(H5O2)(BF4) (P21/c): calculated and measured properties

### Volume
| source | value | notes |
|---|---|---|
| r²SCAN+rVV10 | 8.72 Å³/atom | calculated |
| measured | 9.41 Å³/atom | diffraction |